B1WC gives Rb3KZn2Pb2 (Pm) a calculated band-gap energy of 0.59 eV.

N12 gives the (100) surface of Y4AsTe3 (I4/mmm) (6.0 Å film) a calculated band-gap energy of 0.00 eV.

GW (G0W0 from PBEsol) predicts that ordered MoSe0.5S1.5 (No. 6) has a calculated band-gap energy of 1.23 eV. Experiment gives MoSe0.5S1.5 (alloy, P63/mmc) an optical gap of 1.79 eV (1 layer, photoluminescence).

vdW-DF-C09 predicts that ZrTiCu (Cm) has a calculated band-gap energy of 0.00 eV.

PBEsol+DMFT gives HgPd4La (No. 216) a calculated band-gap energy of 0.00 eV.

HSE12s gives the (11-20) surface of Ti3WRu4 (R-3m) (8.6 Å film) a calculated band-gap energy of 0.00 eV.

r²SCAN-L predicts that Pd2ZrO6 (No. 162) has a calculated band-gap energy of 1.36 eV.

GGA-PBEsol gives the AlInAsSb (11-20) surface (No. 156) (4.3 Å film) a calculated band-gap energy of 1.61 eV.

SCAN+rVV10 gives the BiCa2F (100) surface (No. 129) (11.6 Å film) a calculated band-gap energy of 0.83 eV.

GGA-PBEsol predicts that Zn3BeTe2S2 (No. 35) has a calculated band-gap energy of 1.15 eV.

r²SCAN+rVV10 gives ScCsS2 (No. 194) a calculated band-gap energy of 2.00 eV.

HLE16 gives Rb2SrZn2Se2S2 (Cm) a calculated band-gap energy of 3.08 eV.

LAK predicts that Ag4TeSe2S3 (No. 12) has a calculated band-gap energy of 0.00 eV.

HSE06 hybrid DFT gives CsRbCd2As2 (P4mm) a calculated band-gap energy of 0.77 eV.

r2SCAN meta-GGA gives the CuNi (10-11) surface (No. 166) (4.3 Å film) a calculated band-gap energy of 0.00 eV.

HSE06 hybrid DFT gives the NiHf2AsP (10-10) surface (No. 194) (9.8 Å film) a calculated band-gap energy of 0.00 eV.

HSE06 hybrid DFT predicts that the (0001) surface of hcp Ba (P63/mmc) (7.1 Å film) has a calculated band-gap energy of 0.00 eV. Experimentally, bulk Ba (bcc, Im-3m) has a band gap of 0 eV (a metal, no gap).

GGA-PBEsol gives the WV8 (101) surface (No. 139) (5.7 Å film) a calculated band-gap energy of 0.00 eV.

HSE06 hybrid DFT predicts that a (110)-oriented film of Pb3S2I2 (about 12 Å thick (on the ordered crystal's own axes), with Ge for the outermost Pb) has a calculated band-gap energy of 2.45 eV.

r²SCAN0 predicts that Ba4N2BrI (No. 12) has a calculated band-gap energy of 2.80 eV.

GGA-PBEsol predicts that a (001)-oriented film of Ir4In2CaGe4 (about 13 Å thick (on the ordered crystal's own axes), with Sn for the outermost Ge) has a calculated band-gap energy of 0.00 eV.

v2-sregTM gives a sheet of Hf2TaSe6 (R-3) (1 layer) a calculated band-gap energy of 0.00 eV.

HISS predicts that the PdFeYSi2 (100) surface (No. 119) (7.9 Å film) has a calculated band-gap energy of 0.00 eV.

HSE06 hybrid DFT predicts that NiCu5 (Amm2) has a calculated band-gap energy of 0.00 eV.